DFT results

green phase CuTm₂BaO₅ by r2SCAN0 => volume 13 Å³ per atom [measured: volume = 13.39 Å³/atom (diffraction)]
beryllium bromide [Ibam] by r2SCAN meta-GGA => volume 29 Å³ per atom [measured: volume = 26.77 Å³/atom (diffraction)]
chalcopyrite AgInSe2 [I-42d] by MS2 => volume 28 Å³ per atom [measured: volume = 27.00 Å³/atom (diffraction)]
Co₃CeB₂ [P6/mmm] by revPBE => volume 11 Å³ per atom [measured: volume = 11.23 Å³/atom (diffraction)]
Cu2SnS3 [Cc] by r2SCAN+rVV10 => volume 20 Å³ per atom [measured: volume = 20.11 Å³/atom (diffraction)]
TiCu₂Rb₂S₄ [P4₂/mcm] by optB88-vdW => volume 23 Å³ per atom [measured: volume = 22.95 Å³/atom (153 K, diffraction)]
B2 ScIr [Pm-3m] by vdW-DF2 => volume 18 Å³ per atom [measured: volume = 16.48 Å³/atom (diffraction)]
GdRu2 [P63/mmc] by RPBE => volume 18 Å³ per atom
rock-salt yttrium nitride by r2SCAN+D4 => volume 15 Å³ per atom [measured: volume = 14.65 Å³/atom (diffraction)]
Ag₂RbSbS₄ [P3₂21] by r2SCAN meta-GGA => volume 27 Å³ per atom [measured: volume = 26.49 Å³/atom (diffraction)]
Os₂La [P6₃/mmc] by rev-vdW-DF2 => volume 19 Å³ per atom [measured: Os2La (Fd-3m): volume = 19.29 Å³/atom (diffraction)]
gamma-silver iodide by RPBE => volume 39 Å³ per atom [measured: volume = 34.31 Å³/atom (diffraction)]
CsTmZnTe3 [Cmcm] by r2SCAN meta-GGA => volume 36 Å³ per atom [measured: volume = 34.86 Å³/atom (153 K, diffraction)]
yttrium tetraboride [P4/mbm] by r2SCANh => volume 10 Å³ per atom [measured: volume = 10.16 Å³/atom (diffraction)]
tetragonal TlS [I4/mcm] by PBE0 => volume 27 Å³ per atom [measured: volume = 25.76 Å³/atom (diffraction)]
GaHfPd₂ [Fm3̄m] by GGA-PBEsol => volume 16 Å³ per atom